Computed values

BaHfO6SrZr [F-43m, No. 216] was studied in r²SCAN, where its formation energy from the elements equals -3.6 eV per atom.
Cs2I6Pd [I4/mmm, No. 139] was studied in r2SCAN+rVV10, where its formation energy from the elements equals -1.2 eV per atom.
Within PBEsol, CuAu-ordered GaInSb2 is found to have a formation energy from the elements of -0.1 eV per atom.
Within PBEsol, NiSn [Pnma, No. 62] is found to have a formation energy from the elements of -0.3 eV per atom. When NiSn (phase not stated) is measured, the formation enthalpy is -62.7 kJ/mol (298 K).
W2MoReS8 [P-6m2] was studied in PBE+D3(BJ), where its formation energy from the elements equals -0.8 eV per atom.
Within PBEsol, GePd8Si7 [Cm, No. 8] is found to have a formation energy from the elements of -0.6 eV per atom.
Co2Ni9Pt [P4/mmm, No. 123] was studied in RPBE (remark: doubtful: it includes the strain energy of another functional's geometry), where its formation energy from the elements equals 0.0 eV per atom.
Within SevenNet-0 (machine-learned potential), BiGdPt [P42/mmc, No. 131] is found to have a formation energy from the elements of -0.8 eV per atom.
Within rev-vdW-DF2, GeS2Sn [Pmn21, No. 31] is found to have a formation energy from the elements of -0.5 eV per atom.
GaB2N2As [P3m1] was studied in LAK (remark: doubtful: it includes the strain energy of another functional's geometry), where its formation energy from the elements equals -0.1 eV per atom.
AlCo2Fe [P4/mmm, No. 123] was studied in MACE-MPA-0 (machine-learned potential), where its formation energy from the elements equals -0.3 eV per atom. Experiment gives AlCo2Fe (alloy, Pm-3m) a formation enthalpy of -90 kJ/mol (298 K, high-temperature direct synthesis calorimetry).
Within PBE, Li4SiCS6 [C2] is found to have a formation energy from the elements of -0.8 eV per atom.
Within PET-OMAD-S+D3(BJ) (machine-learned potential), Lu3N5Sc2 [R-3m, No. 166] is found to have a formation energy from the elements of -1.9 eV per atom.
hafnium monosilicide (HfSi) [Cmcm, No. 63] was studied in PET-OMat-S (machine-learned potential), where its formation energy from the elements equals -0.5 eV per atom. Experimentally, HfSi (Pnma) has a formation enthalpy of -142.26 kJ/mol.
Fe4TeSeO12 [Cmmm] was studied in RPBE (remark: doubtful: it includes the strain energy of another functional's geometry), where its formation energy from the elements equals -0.8 eV per atom.
ruthenium aluminide (RuAl) [P213, No. 198] was studied in LDA, where its formation energy from the elements equals -0.4 eV per atom. When RuAl (Pm-3m) is measured, the formation enthalpy is -120 kJ/mol.
Within PBE, AgNiSn [I4/mmm, No. 139] (remark: doubtful: it includes the strain energy of another functional's geometry) is found to have a formation energy from the elements of 0.0 eV per atom.
Pd3Cd3Bi2 [Pm] was studied in revTPSS (remark: doubtful: it includes the strain energy of another functional's geometry), where its formation energy from the elements equals -0.2 eV per atom.
PtCuSn2 [P-3m1] was studied in PBE (remark: doubtful: it includes the strain energy of another functional's geometry), where its formation energy from the elements equals -0.2 eV per atom.
Within MACE-MPA-0 (machine-learned potential), BaCu2GeO4 [P-3m1, No. 164] is found to have a formation energy from the elements of -1.1 eV per atom.
BiF4In [Cmmm, No. 65] was studied in PBEsol, where its formation energy from the elements equals -2.0 eV per atom.
Within MACE-MPA-0 (machine-learned potential), Au3Fe2 [I4/mmm, No. 139] is found to have a formation energy from the elements of 0.1 eV per atom.
Ba2Hf3O9Pb [P4/mmm, No. 123] was studied in MACE-MPA-0 (machine-learned potential), where its formation energy from the elements equals -3.3 eV per atom.
ZrTiSi2 [Pm] was studied in MACE-MPA-0 (machine-learned potential), where its formation energy from the elements equals -0.8 eV per atom.